LDA run on Hf2MoFe (Fm-3m, #225) finished: cell volume per atom = 15.8 Å3/atom
HSE06 run on HgTe (P42/mnm, #136) finished: cell volume per atom = 37.5 Å3/atom [experiment: HgTe (F-43m): volume 33.70 Å³/atom (diffraction)]
HSE06 run on Zr6PtSb2 (P-62m, #189), +3.6% biaxial strain in the (11-20) plane finished: cell volume per atom = 22.7 Å3/atom
SevenNet-l3i5 (machine-learned potential) run on AgAl4 (R-3m, #166) finished: cell volume per atom = 16.8 Å3/atom
PBEsol run on Na4AuIBrCl (P2/m, #10), +0.8% uniaxial strain along [001] finished: cell volume per atom = 26.8 Å3/atom
PBEsol run on Co7Al (Fm-3m, #225), +0.75% uniaxial strain along [001] finished: cell volume per atom = 10.7 Å3/atom
rMS-RPBEl run on Sn2GeSi9 (P3m1, #156) finished: cell volume per atom = 22.7 Å3/atom
TM run on Zr3Sc3Ru2Au4 (I4/mmm, #139) finished: cell volume per atom = 18.5 Å3/atom